Computed values

AlGePS (P3m1, No. 156) was studied in HSE06+D3, where its calculated minimum direct band gap equals 2.735 eV.
Within PET-OMat-S (machine-learned potential), Ba2SrCa7Cd2 (I4mm) (remark: without LO-TO splitting) is found to have a highest optical phonon frequency at Γ of 151 cm⁻¹.
Within r²SCAN+D3(BJ), FH6NSi (R3m, No. 160) is found to have a frequency of the lowest Γ-point optical mode (negative values denote imaginary frequencies) of -238.9 cm⁻¹.
AgCl2Cu (P-4m2, No. 115) was studied in PET-MAD-S 1.6 (machine-learned potential) (remark: without LO-TO splitting), where its highest optical phonon frequency at Γ equals 238 cm⁻¹.
Within rev-vdW-DF2, L1₁-ordered CuPt (remark: without LO-TO splitting) is found to have a highest optical phonon frequency at Γ of 228 cm⁻¹.
CsRbAuF6 (Cm) was studied in PBEsol (remark: without LO-TO splitting), where its highest optical phonon frequency at Γ equals 566 cm⁻¹.
silver (Fm-3m, No. 225) ((110) biaxial strain, ε = +1.5%) was studied in SCC-DFTB (tight binding), where its volume equals 19.5 Å3/atom. When unstrained Ag (Fm-3m) is measured, the volume is 17.05 Å³/atom (293 K, diffraction).
B4Ga2N3P3 (C222, No. 21) (lattice parameters set to Al2B4N3P3 values) was studied in r2SCAN, where its mean NN distance equals 1.762 Å and its avg. NN distance at the Ga site (2 neighbors) equals 2.045 Å.